{"compound": "Cs2Ca2PAs", "space_group": "P4mm", "method": "LDA", "computed band gap [eV]": 1.78}
{"compound": "Pb2CdSn2S5", "space_group": "R-3m", "method": "AK13", "computed band gap [eV]": 1.24}
{"compound": "Na2TiF6", "space_group": "P-62m", "method": "HSE03", "computed band gap [eV]": 5.62}
{"compound": "NaSbTe2", "space_group": "R3m", "experimental value": "NaSbTe2 (alloy, Fm-3m): band gap 0.47 eV", "method": "GGA-PBEsol", "computed band gap [eV]": 0.42}
{"compound": "KLiSe", "space_group": "P4/nmm", "method": "rSCAN", "computed band gap [eV]": 3.17}
{"compound": "Rb4HClBr2", "space_group": "P2/m", "system": "under uniaxial strain of -2% in the [001] direction", "method": "HSE", "computed band gap [eV]": 4.50}
{"compound": "Ag8Al", "space_group": "I4/mmm", "system": "-3% biaxial strain in the (110) plane", "method": "GGA-PBEsol", "computed band gap [eV]": 0.00}
{"compound": "HgCd3S4", "space_group": "R3m", "system": "lattice parameters set to HgZn3S4 values", "method": "HSE", "computed band gap [eV]": 1.86}
{"compound": "CdHgTe2", "space_group": "P-4m2", "system": "at 8 GPa", "method": "r²SCAN", "computed band gap [eV]": 0.66}
{"compound": "CaIn3Pd4", "space_group": "Im-3m", "method": "mBEEF", "computed band gap [eV]": 0.00}
{"compound": "MoFe2InN", "space_group": "P4/mmm", "method": "r²SCAN", "computed band gap [eV]": 0.00}
{"compound": "MgCd7S8", "space_group": "P3m1", "method": "evGW0@PBEsol", "computed band gap [eV]": 2.12}